First-principles data

compound	symmetry	system	method	V/N [Å3/atom]	measured
hexagonal YSi2	P6/mmm, hexagonal	+1% biaxial strain parallel to (0001)	PET-OMAD-S (machine-learned potential)	18.8	unstrained YSi2 (P6/mmm): volume 17.53 Å³/atom (diffraction)
monoclinic InGa5N4As2	Cm, monoclinic	under uniaxial strain of -1.5% in the [010] direction	GGA-PBEsol	15.1	-